Computed values

formula, symmetry, system, experiment, functional, result
MnFe2Si, Fm-3m, "+3% biaxial strain in the (001) plane, other dimensions held", "unstrained MnFe2Si (Fm-3m): saturation moment per atom 0.55 μB (polycrystal, 3 K, vibrating sample magnetometry)", LDA+SOC, net magnetization 0.7 μ_B/atom
CaKSbBr2Cl4, C2, -, -, HSE06, me* 1.11 m₀
fergusonite LuNbO4, C2/c, -1% uniaxial strain along [010], -, r2SCAN, me* 1.81 m₀
Al2W, I4/mmm, -, -, r2SCAN, volume per atom 15 A^3/atom